Computed values

Q: What does PET-OMat-S (machine-learned potential) give for MnPd2Sb (P4/mmm) (P4/mmm order with 33% unlike pairs)?
A: The volume is 17.2 Å3/atom.
When MnPd2Sb (Fm-3m) is measured, the volume is 16.57 Å³/atom (diffraction).

Q: What does PBEsol give for Pb$_2$SbPO$_6$ (Pmm2)?
A: The volume is 14.6 Å3/atom.

Task: estimate the revPBE+U result for Ti$_4$LaSr$_2$NaO$_{12}$ (P$\bar{4}$2m) (+0.8% isotropic strain within the (001) plane).
Answer: volume 12.4 Å3/atom

Task: estimate the LDA result for VTaNbC3 (P3m1).
Answer: volume 10.1 Å3/atom

Task: estimate the PET-OMat-S (machine-learned potential) result for ordered Ge$_{0.5}$Sn$_{2.5}$N$_4$ (F$\bar{4}$3m) (-3% [001] uniaxial strain).
Answer: volume 12.9 Å3/atom

Q: What does PBE give for AlInPAs (Pmm2)?
A: The volume is 24.8 Å3/atom.

Task: estimate the SevenNet-l3i5 (machine-learned potential) result for MnMoN2 (P-6m2) (at 3 GPa).
Answer: volume 9.4 Å3/atom

Task: estimate the TPSS result for L12 AgCu$_3$ (-1% isotropic strain within the (001) plane).
Answer: volume 12.8 Å3/atom

Q: What does CHGNet 0.3.0 (machine-learned potential) give for hcp Tm (P63/mmc) (+1.5% biaxial strain in the (0001) plane)?
A: The volume is 30.5 Å3/atom.
In experiments on unstrained Tm (P63/mmc), the volume is 30.10 Å³/atom (diffraction).

Q: What does PET-OMat-S (machine-learned potential) give for Mg$_2$Pt (Fm$\bar{3}$m)?
A: The volume is 20.7 Å3/atom.

Q: What does vdW-DF-C09 give for AlB$_3$N$_3$Sb (Pmm2)?
A: The volume is 17.4 Å3/atom.

Task: estimate the PBEsol result for InAuMn$_2$ (P4/mmm).
Answer: volume 16.2 Å3/atom

Q: What does PET-OMat-S (machine-learned potential) give for HfCaH$_6$ (R$\bar{3}$m)?
A: The volume is 7.7 Å3/atom.

Q: What does r2SCAN+rVV10 give for L12 TiZn3 (Pm-3m)?
A: The volume is 14.5 Å3/atom.
Experiment gives it a volume of 15.20 Å³/atom (diffraction).

Q: What does PBEsol give for NbZrPbBaO$_6$ (F$\bar{4}$3m)?
A: The volume is 13.8 Å3/atom.

Task: estimate the PBE result for wurtzite indium arsenide.
Answer: volume 29.5 Å3/atom
When InAs (F-43m) is measured, the volume is 27.79 Å³/atom (diffraction).

Task: estimate the PBE result for rutile MgF2 (P42/mnm) (+3% biaxial strain in the (001) plane).
Answer: volume 11.8 Å3/atom
When unstrained MgF2 (P42/mnm) is measured, the volume is 10.88 Å³/atom (diffraction).

Task: estimate the SevenNet-0 (machine-learned potential) result for SnPd$_3$ (P$\bar{6}$m2) (+1.2% isotropic strain within the (0001) plane).
Answer: volume 17.7 Å3/atom
In experiments on unstrained SnPd3 (Pm-3m), the volume is 15.71 Å³/atom (diffraction).

Task: estimate the PBE result for Sn$_3$Ag$_2$ (P$\bar{3}$m1).
Answer: volume 25.3 Å3/atom

Task: estimate the PBEsol result for CoSi (cobalt monosilicide) (P4/mmm).
Answer: volume 10.5 Å3/atom

Task: estimate the PBEsol result for Mo3TlTe3 (P63/m) (-0.8% uniaxial strain along [0001]).
Answer: volume 25.0 Å3/atom
As measured, unstrained Mo3TlTe3 (P63/m) has a volume of 25.20 Å³/atom (diffraction).

Q: What does PBEsol give for ordered Sc$_{0.5}$In$_{0.5}$N (R$\bar{3}$m)?
A: The volume is 11.8 Å3/atom.

Task: estimate the RPBE result for AlGa$_5$AsSb$_5$ (Cm).
Answer: volume 30.4 Å3/atom

Q: What does MACE-MPA-0 (machine-learned potential) give for cubic perovskite calcium stannate (Pm$\bar{3}$m)?
A: The volume is 13.5 Å3/atom.
In the lab, CaSnO3 (Pm-3m) shows a volume of 10.97 Å³/atom (diffraction).